Simulation summary

formula	space group	system	method	remark	result	measured
Sn3CdO4	Amm2	-	HSE06 hybrid DFT	doubtful: it includes the strain energy of another functional's geometry	enthalpy of formation -1.1 eV atom⁻¹	-
CuAgTe₄O₁₀	P1̄	-	PBEsol+DMFT	-	max. long-lived d moment (PM state) 0.835 Bohr magnetons; largest instantaneous d-electron local moment 0.942 Bohr magnetons	-
MgCdZn₂S₄	Amm2	-	DFT-LDA	-	hole effective mass mh* harmonically averaged over directions 0.461 m_e	-
Co6Zn3Si2Ge	Cmmm	-1% biaxial strain in the (001) plane	r2SCAN meta-GGA	-	DOS near EF (about ±0.4 eV) 0.515 states/eV per atom; E_strain 0.654 meV per atom; ⟨σ∥⟩ (tension positive) -0.862 GPa	-
CdZnSi₂As₄	I4̄	+2% biaxial strain in the (100) plane, other dimensions held	PBE0	-	theoretical E_gap 2.0 eV	-
BaAu₂SnSe₄	I222	-	r2SCAN meta-GGA	-	hole effective mass mh* harmonically averaged over directions 0.560 m_e	-
MgZrCo	Cmcm	at 3 GPa	HSE06 hybrid DFT	-	DOS near EF (about ±0.2 eV) 0.456 states/eV per atom	-
2H-niobium(IV) selenide	-	+4.5% shear strain between [1-100] and [0001]	rVV10	-	DOS near EF (about ±0.2 eV) 1.008 states/eV per atom; E_strain 0.617 meV per atom; stress in shear 0.155 GPa	-
SrPdPt2O6	Cmmm	+4.5% biaxial strain in the (100) plane, other dimensions held	SevenNet-0 (machine-learned potential)	-	E_strain 56.17 meV per atom; ⟨σ∥⟩ (tension positive) 14.59 GPa	-
HfOHI	R3̄m	-	HSE06+D3(BJ)	-	bulk modulus B 65 GPa	-
beta-cristobalite silicon(IV) oxide	I4̄2d	+1% uniaxial strain along [110]	optB88-vdW	-	theoretical direct band gap 6.180 eV	unstrained SiO2 (P42/mnm): optical gap 8.75 eV (single crystal, 290 K, optical absorption threshold)
Sc2Zn2Sn	Cmmm	-	PET-OMat-S (machine-learned potential)	-	enthalpy of formation -0.5 eV atom⁻¹	-
CGe₂Si₅	P3m1	-	DFT (PBEsol)	-	volume 18 Å³/atom	-
CaFeOS	P2₁	-	DFT-LDA	-	net spin moment 0.0 μ_B/atom	-
LiSiNO	Pmmn	-	RS-DDH	-	theoretical E_gap 6.4 eV	-
InGaBAlP₄	Pm	-2.4% uniaxial strain along [001]	r2SCAN meta-GGA	-	theoretical E_gap 0.8 eV	-